Calculated properties

When bismuth antimonide (space group No. 11) (-3% uniaxial strain along [001], other dimensions held) is calculated with PBE+D3, the computed band gap is 0.00 eV.
When Ti8O13 (space group No. 148) is calculated with HSEsol, the computed smallest direct gap is 0.632 eV.
When Ga2Al4PAs5 (space group No. 156) (+2.4% shear strain between [0001] and [1-100]) is calculated with HSE06@PBE, the computed band gap is 1.79 eV.
When famatinite Cu3SbS4 is calculated with MACE-MPA-0 (machine-learned potential), the formation energy is -0.23 eV/atom. Experiment gives Cu3SbS4 (I-42m) a formation enthalpy of -248 kJ/mol (powder, 298 K, EMF).